Simulation summary

| formula | space group | system | theory | remark | result | measured |
|---|---|---|---|---|---|---|
| RhTe | Fm-3m, no. 225 | - | WC+SOC | - | calculated energy band gap 0.00 eV | - |
| ZrCr3N4 | Cmmm, no. 65 | - | DFT (PBE) | not the ground state | mass density 6.393 g/cm^3; mean distance to the closest neighbouring atom 2.103 Å; a-axis length 5.992 Å; unit-cell parameter b 8.550 Å; lattice parameter c 3.075 Å; mean distance between the chromium site and the 6 closest atoms 2.121 Å | - |
| W3ReSe8 | P-6m2, no. 187 | external pressure of 4.5 GPa | GFN1-xTB (tight binding) | - | mean atomic volume 17.6 Å³ per atom | - |
| CdB2HfO6 | R-3 | +2.4% biaxial strain in the (0001) plane | MACE-MPA-0 (machine-learned potential) | - | mean atomic volume 11.5 Å³ per atom | - |
| PdAg2ZnAl4 | Amm2, no. 38 | ε_biax = +0.8% in the (010) plane | DFT (PBEsol) | - | longest Ag bond length in the first coordination shell 2.995 Å; strain perpendicular to the (010) plane -0.888 % | - |
| ThGa2 | P6/mmm, no. 191 | ε_biax = -0.75% in the (0001) plane | DFT (PBEsol) | - | average DOS within approximately ±0.2 eV of the Fermi level 0.250 states/eV per atom; average vF 4.750 10⁵ m/s; E(ε) − E(0) 1.428 meV per atom; mean in-plane stress σ∥ (positive = tensile) -1.439 GPa | - |
| half-Heusler MnAuSb | - | - | vdW-DF-cx | not the ground state | mean atomic volume 22.0 Å³ per atom | volume 21.58 Å³/atom (diffraction) |
| BiRuFe2O6 | R3 | - | PET-OMat-S (machine-learned potential) | - | GH 47.85 GPa; Hill-averaged Young's modulus 129.1 GPa; elastic tensor component C11 238.7 GPa; elastic tensor component C12 134.3 GPa; elastic tensor component C13 102.8 GPa; elastic tensor component C33 163.9 GPa | - |
| R-phase BiFeO3 | - | external pressure of 10 GPa | DFT (PBEsol) | - | ΔV/V -7.321 % | - |
| SnCdSe2 | R3m, no. 160 | - | PBE+SOC | - | harmonic average of the effective mass of holes over crystal directions 0.652 m0 | - |
| LiInB2C2 | Imm2 | - | DFT (PBEsol) | - | mean atomic volume 11.6 Å³ per atom | - |
| wurtzite AlAs | - | ε_biax = +2% in the (0001) plane | CHGNet 0.3.0 (machine-learned potential) | - | wavenumber of the lowest-lying optical phonon at the Brillouin zone centre (negative if imaginary) 30.43 1/cm | - |